Computed values

Compound, Symmetry, experimental value, Method, Volume [Å³/atom]
dipotassium diselenide (KSe), "P-62m, No. 189", -, r²SCAN, 35
Lu2Cr2C3, "C2/m, No. 12", -, r²SCAN, 13
LaNiPdAl5, Imm2, -, PBEsol, 18
Nb8C7, "Fm-3m, No. 225", -, r²SCAN, 12
dihydrogen monoxide (H2O), "Ibam, No. 72", H2O (R-3): volume 8.32 Å³/atom (diffraction), r2SCAN+rVV10, 8
RuZn3, "P63/mmc, No. 194", "RuZn3 (I4/mmm): volume 13.80 Å³/atom (293 K, diffraction)", r²SCAN, 13
LuOsB2, "Pnma, No. 62", -, r²SCAN, 12
MgGeAs2, I-42d, -, r2SCAN+rVV10, 24
NaTiVO5, "Cc, No. 9", -, r²SCAN, 12
Na2Pb2Te3, "R-3m, No. 166", -, r²SCAN, 33
KNbMoO6, "R3m, No. 160", -, r²SCAN, 14
Nb7Ru, "Im-3m, No. 229", -, PBE, 17